Computed values

With GGA-PBE, we obtain for SnWO5 (Pmn21) (at 3 GPa) a V/N of 14.4 Å3/atom. Calculations on orthorhombic B4Al2P5As (Pmm2, no. 25) with GGA-PBEsol yield a V/N of 14.5 Å3/atom. With PET-OMat-S (machine-learned potential), we obtain for monoclinic CoRuSi2 (P2_1, no. 4) (-3% biaxial strain in the (001) plane) a V/N of 11.8 Å3/atom. Calculations on monoclinic Al2Ga4P5As (Cm, no. 8) (-2% biaxial strain in the (001) plane) with GFN1-xTB (tight binding) yield a V/N of 21.7 Å3/atom. Calculations on tetragonal TaGeSi (I4mm, no. 107) with r²SCAN yield a V/N of 15.3 Å3/atom. With PBE+D3(BJ), we obtain for monoclinic W3NbS3Se5 (Pm, no. 6) (+2.4% biaxial strain in the (001) plane) a V/N of 20.0 Å3/atom. With GGA-PBE, we obtain for monoclinic MnSbSe2I (C2/m, no. 12) (no spin) a V/N of 24.0 Å3/atom. Experiment gives MnSbSe2I (C2/m) a volume of 27.15 Å³/atom (153 K, diffraction). With r²SCAN, we obtain for tetragonal Sn2SrCaSe6 (P4/mmm, no. 123) a V/N of 29.1 Å3/atom. With GGA-PBEsol, we obtain for Cu2ZrP2 (P-3m1) a V/N of 15.0 Å3/atom. Calculations on cubic BTO (Pm-3m, no. 221) (started as Pm-3m) with GGA-PBEsol yield a V/N of 12.5 Å3/atom. In the lab, it shows a volume of 13.14 Å³/atom (298 K, diffraction). With GGA-PBE, we obtain for rock-salt silver chloride a V/N of 22.0 Å3/atom. As measured, AgCl (Fm-3m) has a volume of 21.33 Å³/atom (diffraction). Calculations on monoclinic Zn2CdMgO4 (Pm, no. 6) with GGA-PBEsol yield a V/N of 12.9 Å3/atom.